## Al$_6$Co$_7$Fe$_2$ (R$\bar{3}$m)
DFT (r2SCAN) results
maximum on-site magnetic moment: 2.92 Bohr magnetons
saturation magnetization: 0.67 T
Fermi-level spin polarization magnitude: 19 %
energy advantage of parallel spin alignment over the best alternative arrangement: 37 meV per magnetic atom

## silicon (P$\bar{3}$m1)
DFT (r2SCAN) results
maximum on-site magnetic moment: 0.23 Bohr magnetons
saturation magnetization: 0.00 T
energy advantage of parallel spin alignment over the best alternative arrangement: -1 meV per magnetic atom

## TiCoGa (P-62m)
DFT (r2SCAN) results
remark: the magnetic order is undecided
maximum on-site magnetic moment: 0.93 Bohr magnetons
saturation magnetization: 0.03 T
Fermi-level spin polarization magnitude: 12 %
energy advantage of parallel spin alignment over the best alternative arrangement: -15 meV per magnetic atom

## BiHg$_4$Ni$_{16}$Fe$_9$ (P4/mmm)
DFT (r2SCAN) results
remark: the magnetic order is undecided
maximum on-site magnetic moment: 3.18 Bohr magnetons
saturation magnetization: 1.03 T
Fermi-level spin polarization magnitude: 48 %
energy advantage of parallel spin alignment over the best alternative arrangement: 0.0 meV per magnetic atom

## GeW9O30 (P-1)
r²SCAN+U results
remark: the magnetic order is undecided
maximum on-site magnetic moment: 0.71 Bohr magnetons
saturation magnetization: 0.04 T
energy advantage of parallel spin alignment over the best alternative arrangement: 0.0 meV per magnetic atom

## Fe$_{13}$Si$_3$ (Pm$\bar{3}$m)
DFT (r2SCAN) results
maximum on-site magnetic moment: 2.85 Bohr magnetons
saturation magnetization: 2.01 T
Fermi-level spin polarization magnitude: 48 %
energy advantage of parallel spin alignment over the best alternative arrangement: 94 meV per magnetic atom

## Co$_2$CaP$_2$ (I4/mmm)
DFT (r2SCAN) results
maximum on-site magnetic moment: 0.73 Bohr magnetons
saturation magnetization: 0.23 T
Fermi-level spin polarization magnitude: 21 %
energy advantage of parallel spin alignment over the best alternative arrangement: 4 meV per magnetic atom
measured: ordered moment = 0.35 μB (single crystal, for Co, 4.2 K, zero-field 59Co NMR)

## TiAu3 (I4/mmm)
DFT (r2SCAN) results
maximum on-site magnetic moment: 0.80 Bohr magnetons
saturation magnetization: 0.00 T
Fermi-level spin polarization magnitude: 0.00 %
energy advantage of parallel spin alignment over the best alternative arrangement: -30 meV per magnetic atom

## Hf$_{18}$FeBe$_{17}$Cs$_2$Te$_{18}$ (C2)
r²SCAN+rVV10 results
remark: the magnetic order is undecided
maximum on-site magnetic moment: 1.24 Bohr magnetons
saturation magnetization: 0.00 T
Fermi-level spin polarization magnitude: 0.00 %

## Pt$_2$CuO$_3$ (C2/m)
DFT (r2SCAN) results
remark: the magnetic order is undecided
maximum on-site magnetic moment: 0.73 Bohr magnetons
saturation magnetization: 0.00 T
Fermi-level spin polarization magnitude: 0.00 %
energy advantage of parallel spin alignment over the best alternative arrangement: -4 meV per magnetic atom

## NiY$_3$Si$_3$ (C2/m)
DFT (r2SCAN) results
remark: the magnetic order is undecided
maximum on-site magnetic moment: 0.11 Bohr magnetons
saturation magnetization: 0.05 T
Fermi-level spin polarization magnitude: 23 %

## CrFeMnO$_4$ (Imma)
r²SCAN+U results
maximum on-site magnetic moment: 3.98 Bohr magnetons
saturation magnetization: 0.46 T
energy advantage of parallel spin alignment over the best alternative arrangement: -107 meV per magnetic atom
measured: CrFeMnO4 (spinel, Fd-3m): saturation moment per atom = 0.03 μB

## VCr$_2$O$_5$ (Cmcm)
DFT (r2SCAN) results
maximum on-site magnetic moment: 2.31 Bohr magnetons
saturation magnetization: 0.94 T
energy advantage of parallel spin alignment over the best alternative arrangement: 3 meV per magnetic atom

## NiLaO$_3$ (P$\bar{6}$2c)
DFT (r2SCAN) results
maximum on-site magnetic moment: 0.91 Bohr magnetons
saturation magnetization: 0.00 T
Fermi-level spin polarization magnitude: 0.00 %
energy advantage of parallel spin alignment over the best alternative arrangement: -5 meV per magnetic atom

## ReCu$_2$Cl$_6$ (P$\bar{1}$)
r²SCAN+rVV10 results
maximum on-site magnetic moment: 1.66 Bohr magnetons
saturation magnetization: 0.00 T
energy advantage of parallel spin alignment over the best alternative arrangement: -33.2 meV per magnetic atom

## Ba21P4S14 (C2/m)
r²SCAN+rVV10 results
remark: the magnetic order is undecided
maximum on-site magnetic moment: 0.03 Bohr magnetons
saturation magnetization: 0.01 T
Fermi-level spin polarization magnitude: 28 %